First-principles data

formula & symmetry & case & experiment & method & remark & result \\
\hline
K3SbS4 & Cmc21 & - & highest zone-centre phonon 390 cm⁻¹ (powder, Raman) & GGA-PBEsol & without LO-TO splitting & highest Γ-point phonon frequency 369 cm⁻¹ \\
orthorhombic I & Cmce & on the r2SCAN+rVV10 structure & band gap 1.3 eV & mBJ & - & calculated E_g^dir 1.38 eV \\
Ba6BiB3S12 & P21/c & - & - & B3LYP & it relaxed far from the starting structure & calculated E_g^dir 3.90 eV \\
Ca3WO6 & P21/c & - & formation enthalpy -2930 kJ/mol (298 K, thermochemical tables) & r²SCAN & - & E_form -3.05 eV atom⁻¹ \\
rock-salt RbH & Fm-3m & - & a = 6.037 Å (rock salt, X-ray diffraction) & vdW-DF2 & - & a 6.035 angstrom \\
Cs2CO3 & P21/c & - & - & SCAN & - & a 6.111 angstrom; cell parameter along the b axis 10.170 angstrom; unit-cell edge length c 8.155 angstrom; ∠(a, c) 97.33 ° \\
gamma-PbCsI3 & - & - & formation enthalpy -538.9 kJ/mol (solution calorimetry in DMSO) & r²SCAN & - & E_form -1.19 eV atom⁻¹ \\
cubic Laves phase Co2Zr & - & - & volume 13.89 Å³/atom (diffraction) & r2SCAN+D4 & - & volume 13.9 Å3/atom \\
rutile-type MnF2 & - & cell and ions relaxed in r2SCAN+U & band gap 9.0 eV (rutile) & G0W0 from r2SCAN with spin-orbit coupling & - & calculated energy band gap 6.08 eV \\
SrGa2S4 & Fddd & on the r2SCAN+D4 structure & - & r²SCAN & of the electrons alone, at long wavelengths & refractive index 2.21; n_max − n_min 0.217 \\
hexagonal perovskite Nb4Ba5O15 & - & r²SCAN-relaxed geometry & smallest direct gap 3.9 eV (powder, diffuse reflectance) & HSE06 with spin-orbit coupling & - & calculated E_g^dir 4.16 eV \\
AgCs2SbCl6 double perovskite & - & - & volume 30.32 Å³/atom (213 K, diffraction) & B3LYP & - & volume 33.2 Å3/atom \\